Computed values

Experimentally, GeO2 (P42/mnm) has a shear modulus of 150.9 GPa (rutile, 293 K, Hill average of single-crystal elastic constants, ultrasonic pulse), a Young's modulus of 378 GPa (tetragonal, isotropic average), a C11 of 337.2 GPa (single crystal, ultrasonics), a C12 of 188.2 GPa (single crystal, ultrasonics), a C13 of 187.4 GPa (single crystal, ultrasonics) and a C33 of 599.4 GPa (rutile structure, 298 K). Calculations on rutile GeO₂ (space group P4₂/mnm) with PET-OMAD-S+D3(BJ) (machine-learned potential) yield a shear modulus (Hill average) of 122.1 GPa, a Young's modulus (Hill average) of 312.2 GPa, an elastic constant C11 of 278.1 GPa, an elastic constant C12 of 206.4 GPa, an elastic constant C13 of 165.8 GPa and an elastic constant C33 of 541.2 GPa.